| Compound | Symmetry | Theory | Remark | ΔHf [eV/atom] | lab value |
|---|---|---|---|---|---|
| Na2S3 (disodium trisulfide) | Cmc2_1, no. 36 | PBE+D3 | - | -0.80 | Na2S3 (phase not stated): formation enthalpy = -103.4 kcal/mol (298 K) |
| Sc2GaH9 | P-3m1, no. 164 | revPBE | doubtful: it includes the strain energy of another functional's geometry | 0.05 | - |
| CaAl2Si2 | P4mm | PET-OMat-S (machine-learned potential) | - | -0.14 | - |
| CoMnNb2Sb2 | R3m, no. 160 | SevenNet-0 (machine-learned potential) | - | -0.12 | - |
| SnTa3S6 | P6_3/mcm, no. 193 | GGA-PBEsol | doubtful: it includes the strain energy of another functional's geometry | -1.11 | - |
| Ag2MnSi | Fm-3m | GGA-PBEsol | - | 0.27 | - |
| PbSiCSn | Pmm2, no. 25 | GGA-PBE | - | 0.39 | - |
| Ni6FeMn | P4/mmm, no. 123 | RPBE | doubtful: it includes the strain energy of another functional's geometry | -0.13 | - |
| 19H-carborundum | - | DFT-LDA | doubtful: it includes the strain energy of another functional's geometry | -0.25 | SiC (phase not stated): formation enthalpy = -15 kcal/mol (298 K) |
| GaGdSb2 | P6/mmm, no. 191 | PBE+U | - | -0.59 | - |
| ordered Ga0.5Al0.5Sb | Cm, no. 8 | GGA-PBEsol | - | -0.12 | - |
| orthorhombic tridymite (silicon(IV) oxide) | C222_1, no. 20 | GGA-PBE | doubtful: it includes the strain energy of another functional's geometry | -2.77 | SiO2 (α-quartz, P3121): formation enthalpy = -911 kJ/mol (298 K) |
| ScAlO3 (scandium orthoaluminate) | Cm, no. 8 | MACE-MPA-0 (machine-learned potential) | - | -3.31 | - |
| AlTaO4 (aluminum orthotantalate) | I4_1md, no. 109 | GGA-PBE | doubtful: it includes the strain energy of another functional's geometry | -2.84 | - |
| La2ScAlO6 | P4/mmm | GGA-PBEsol | - | -3.41 | - |
| CdHg3Te4 | Cm | r²SCAN | doubtful: it includes the strain energy of another functional's geometry | -0.28 | - |
| AuCo3La2Si4 | P-4m2, no. 115 | SevenNet-0 (machine-learned potential) | - | -0.68 | - |
| HfSiO4 (hafnium(IV) silicate) | F-43m, no. 216 | SevenNet-l3i5+D3(BJ) (machine-learned potential) | - | -3.03 | HfSiO4 (I41/amd): formation enthalpy = -2050 kJ/mol, or -3.542 eV/atom (powder, 298 K, drop solution calorimetry) |
| TlSc2PAs2 | P-6m2, no. 187 | GGA-PBEsol | - | -0.41 | - |
| ordered In0.8Ga0.2P0.2As0.8 | I-4m2, no. 119 | GGA-PBEsol | - | -0.21 | - |
| epsilon-gallium monotelluride | - | PBE+D3(BJ) | - | -0.30 | GaTe (C2/m): formation enthalpy = -0.40421 eV/atom (298 K, calorimetry) |
| LiReSbBi | I4/mmm, no. 139 | r²SCAN | doubtful: it includes the strain energy of another functional's geometry | 0.29 | - |
| Co3Cr3Ge2 | P-6m2, no. 187 | MACE-MPA-0 (machine-learned potential) | - | -0.01 | - |
| SnCdSeTe | P4/mmm | DFT-LDA | - | -0.32 | - |